TaTiRuO6 in #102 was studied in PET-OMat-S (machine-learned potential) (remark: without LO-TO splitting), where its highest zone-center phonon frequency equals 785 cm-1. Within DFT-PBEsol, TaBiBa2O6 in #148 (P = 9 GPa) is found to have a lattice constant a of 5.980 Å, a lattice constant c of 14.19 Å, a density of 8.621 g/cm³, a mean distance to the nearest neighbour of 2.130 Å, a shortest distance from Ba to its first shell of neighbours of 2.601 Å and a longest distance from Ba to its first shell of neighbours of 2.601 Å. Hf2CAs in #194 ((0001) biaxial strain, ε = +2%) was studied in HISS, where its calculated band gap equals 0.00 eV. Within r²SCAN+rVV10, Sn4S3Se in #38 (P = 3 GPa) is found to have a longest distance from Se to its first shell of neighbours of 2.921 Å and a change in volume of -6.354 %. Within DFT-HSE06, BiLuO4 in #14 is found to have a volume of 13.1 Å³/atom. Within DFT-PBEsol, GaIn3Co8Fe4 in #221 is found to have a density of states within about 0.4 eV of the Fermi level of 0.600 states/eV per atom, a spin polarisation near the Fermi level of -25.20 % and a largest spin moment on one atom of 2.891 μB. SnNiLa in #189 was studied in DFT-PBEsol, where its volume equals 21.3 Å³/atom. In4LuLa3 in #123 was studied in DFT-r2SCAN, where its calculated band gap equals 0.00 eV. Within DFT-PBEsol, Ga2AlIn3P3Sb3 in #157 (P31m atomic arrangement with 33% mixed pairs) is found to have an energy relative to the P31m order with 67% unlike pairs of -0.241 meV/atom. LaAsO4 in #141 was studied in HSEsol, where its calculated smallest direct gap equals 5.983 eV. CuSn3O4 in I4mm was studied in r²SCAN+D3(BJ) (remark: not the ground state), where its calculated band gap equals 0.00 eV. In experiments on unstrained YCuO2 (phase not stated), the optical gap is 3.5 eV. Within DFT-r2SCAN, 2H-YCuO2 in P63/mmc (+1.2% biaxial strain in the (10-10) plane) is found to have a calculated band gap of 2.90 eV. InCuLi2 in #216 was studied in DFT-r2SCAN, where its density of states within about 0.2 eV of the Fermi level equals 0.307 states/eV per atom and its mean Fermi velocity equals 10.47 10⁵ m/s. Within DFT-r2SCAN, BaCu2S2 in I4/mmm (+1.5% uniaxial strain along [110], other dimensions held) (remark: doubtful: the differences between the cells may be largely numerical noise or rounding; without LO-TO splitting) is found to have a highest zone-center phonon frequency of 292 cm-1. Within DFT-HSE06, Cd3HgSeTe3 in #8 is found to have a calculated smallest direct gap of 0.878 eV. Cu2ZnSnS4 in I-4 (at 16 GPa) was studied in MS2, where its calculated smallest direct gap equals 0.904 eV. PtSeS in #6 (Pm atomic arrangement with 46% mixed pairs) was studied in PET-MAD-S 1.6 (machine-learned potential) (remark: doubtful: it includes the strain energy of another functional's geometry), where its formation energy equals -0.46 eV/atom. Within DFT-r2SCAN, Cu5RuWNb in #25 (at the lattice parameters of NbWRuCo5) is found to have a density of states within about 0.2 eV of the Fermi level of 0.822 states/eV per atom. Al2CS in #115 was studied in DFT-PBEsol, where its formation energy equals -0.53 eV/atom. Within PBEsol+DMFT, RhMn3 in #115 ([001]–[110] shear strain: +3.6%) is found to have a largest lasting moment of a d shell in the paramagnet of 1.774 μB, a largest instantaneous moment of a d shell of 2.654 μB and a mass enhancement of the quasiparticles of 3.785. When RuCoFeGe (F-43m) is measured, the saturation moment per atom is 1.25 μB (5 K, isothermal magnetisation). Within DFT (LDA), RuCoFeGe in #160 is found to have a net magnetic moment of 1.11 μB/atom. Be2SSe in #122 was studied in DFT-PBEsol, where its volume equals 15.4 Å³/atom. Within DFT-HSE06, NiSeO3 in #62 ((001) biaxial strain, ε = -4.5%) (remark: not the ground state) is found to have a volume of 10.4 Å³/atom. Within mBJ, monoclinic FeNbO4 in P2/c (+2% biaxial strain in the (001) plane) is found to have a net magnetic moment of 0.83 μB/atom. Within DFT-r2SCAN, Ti6CoPt in I4/mmm (-1% biaxial strain in the (001) plane) is found to have a strain normal to the (001) plane of 1.298 %. Ir3CuAl6 in P3m1 was studied in rMS-RPBEl, where its density of states within about 0.2 eV of the Fermi level equals 0.398 states/eV per atom. Pt2Co3 in #164 ((0001) biaxial strain, ε = -0.75%) was studied in DFT-PBEsol, where its lattice constant a equals 2.612 Å, its lattice constant c equals 21.24 Å, its density equals 15.01 g/cm³, its mean distance to the nearest neighbour equals 2.498 Å, its shortest distance from Pt to its first shell of neighbours equals 2.609 Å and its longest distance from Pt to its first shell of neighbours equals 2.891 Å. BiZr2Y2Sb in #107 was studied in optB88-vdW, where its density of states within about 0.4 eV of the Fermi level equals 0.946 states/eV per atom. When unstrained MoO3 (Pnma) is measured, the band gap is 2.9 eV (direct). MoO3 in #63 (ε_[010] = +1%, uniaxial) was studied in LAK, where its calculated band gap equals 0.48 eV. Sc4Sb2AsP in #164 was studied in DFT-r2SCAN, where its density of states within about 0.2 eV of the Fermi level equals 0.209 states/eV per atom, its shear modulus (Hill average) equals 51.41 GPa, its Young's modulus (Hill average) equals 127.8 GPa, its elastic constant C11 equals 133.1 GPa, its elastic constant C12 equals 47.55 GPa and its elastic constant C13 equals 60.17 GPa. Ga2InSc2N5 in #160 (P = 1.5 GPa) was studied in DFT-PBEsol, where its volume equals 10.7 Å³/atom. Measurements on CdGeAs2 (I-42d) find a band gap of 0.53 eV (0 K). chalcopyrite CdGeAs2 in I-42d was studied in DFT-r2SCAN (remark: doubtful: the gap is so narrow that the bands may be crossed or inverted), where its calculated smallest direct gap equals 0.077 eV.